{"formula": "HgSrO2", "sg": "R-3m", "xc": "LDA", "V/N [Å³ per atom]": 18.7, "experiment": "HgSrO2 (P3221): volume = 20.14 Å³/atom (diffraction)"}
{"formula": "L10 GaTi", "xc": "r2SCAN", "electronic density of states near the Fermi level (within about 0.2 eV) [states/eV per atom]": 0.618, "avg. Fermi velocity vF [10⁵ m/s]": 4.704, "Voigt–Reuss–Hill shear modulus [GPa]": 79.56, "Hill-averaged Young's modulus [GPa]": 197.5, "c11 [GPa]": 216.2, "c12 [GPa]": 71.15}